First-principles data

When trigonal Al$_{2}$AsGa$_{2}$N$_{3}$ [#156] ((0001) biaxial strain, ε = +3%) is calculated with r2SCAN (remark: without LO-TO splitting), the highest-frequency Γ mode without LO–TO splitting is 714 cm^-1.
We ran PBEsol on Ru3CdSiGe [I4/mmm] (in the unit cell of Ru3ZnSiGe) (remark: without LO-TO splitting) and found that its highest-frequency Γ mode without LO–TO splitting is 376 cm^-1.
We ran MACE-MPA-0 (machine-learned potential) on tetragonal PPdSr [#109] (-1.5% axial strain in the [100] direction) (remark: without LO-TO splitting) and found that its highest-frequency Γ mode without LO–TO splitting is 251 cm^-1.
When HgPb3Sn2Te6 [C2/m] is calculated with PET-OMAD-S (machine-learned potential) (remark: without LO-TO splitting), the highest-frequency Γ mode without LO–TO splitting is 112 cm^-1.
We ran r2SCAN on orthorhombic Cs$_{2}$HgI [#63] (with the lattice vectors of Cs$_{2}$HgBr) (remark: without LO-TO splitting) and found that its highest-frequency Γ mode without LO–TO splitting is 84 cm^-1.
We ran SevenNet-0 (machine-learned potential) on tetragonal Re$_{3}$Ta [#129] (remark: without LO-TO splitting) and found that its highest-frequency Γ mode without LO–TO splitting is 157 cm^-1.
When Hf4Al [I4/m] is calculated with PBEsol (remark: without LO-TO splitting), the highest-frequency Γ mode without LO–TO splitting is 244 cm^-1.
We ran PBEsol on rhombohedral CoRuSi$_{3}$V [#160] ((0001) biaxial strain, ε = +1%) (remark: without LO-TO splitting) and found that its highest-frequency Γ mode without LO–TO splitting is 352 cm^-1.
When 2H-NbSe$_{2}$ [#194] ((0001) biaxial strain, ε = +1.5%) is calculated with rVV10 (remark: without LO-TO splitting), the highest-frequency Γ mode without LO–TO splitting is 269 cm^-1.
We ran PBEsol on AgIn2PSe2 [I-4m2] (-1% biaxial strain in the (001) plane) (remark: without LO-TO splitting) and found that its highest-frequency Γ mode without LO–TO splitting is 311 cm^-1.
When orthorhombic B$_{2}$NP [#26] is calculated with PET-OMat-S (machine-learned potential) (remark: without LO-TO splitting), the highest-frequency Γ mode without LO–TO splitting is 922 cm^-1.
We ran LDA on tetragonal Ag$_{2}$AuIn [#123] (remark: without LO-TO splitting) and found that its highest-frequency Γ mode without LO–TO splitting is 166 cm^-1.
When tetragonal GeS$_{2}$ [#122] is calculated with PBEsol (remark: without LO-TO splitting), the highest-frequency Γ mode without LO–TO splitting is 396 cm^-1.
We ran r2SCAN on orthorhombic AgSn$_{4}$ [#68] (remark: without LO-TO splitting) and found that its highest-frequency Γ mode without LO–TO splitting is 136 cm^-1.
When TaSe2 [P-6m2] (-3% biaxial strain in the (0001) plane, other dimensions held) is calculated with rVV10 (remark: without LO-TO splitting), the highest-frequency Γ mode without LO–TO splitting is 269 cm^-1.
We ran r2SCAN on hcp Ni (remark: without LO-TO splitting) and found that its highest-frequency Γ mode without LO–TO splitting is 290 cm^-1.
When orthorhombic Mg$_{5}$Pd$_{3}$ScZn$_{3}$ [#44] is calculated with PBEsol (remark: without LO-TO splitting), the highest-frequency Γ mode without LO–TO splitting is 288 cm^-1.
We ran PET-OMAD-S (machine-learned potential) on tetragonal CaPt$_{2}$ScTi [#119] (remark: without LO-TO splitting) and found that its highest-frequency Γ mode without LO–TO splitting is 287 cm^-1.
When monoclinic Ge$_{5}$SiW$_{3}$ [#5] is calculated with PET-MAD-S 1.6 (machine-learned potential) (remark: without LO-TO splitting), the highest-frequency Γ mode without LO–TO splitting is 354 cm^-1.
When rhombohedral Bi2Te3 [R-3m] is calculated with rVV10 (remark: without LO-TO splitting), the highest-frequency Γ mode without LO–TO splitting is 133 cm^-1. Measurements on it find a highest zone-centre phonon of 132.1 cm⁻¹ (Raman).
We ran rVV10 on BiSF [P3m1] (remark: without LO-TO splitting) and found that its highest-frequency Γ mode without LO–TO splitting is 271 cm^-1.
We ran WC on K3F2Cl [P-3m1] (remark: without LO-TO splitting) and found that its highest-frequency Γ mode without LO–TO splitting is 262 cm^-1.
When hexagonal CdNaP [#187] is calculated with PET-OMat-S (machine-learned potential) (remark: without LO-TO splitting), the highest-frequency Γ mode without LO–TO splitting is 280 cm^-1.
When rhombohedral Ba$_{2}$GaPt [#160] is calculated with SevenNet-l3i5 (machine-learned potential) (remark: without LO-TO splitting), the highest-frequency Γ mode without LO–TO splitting is 148 cm^-1.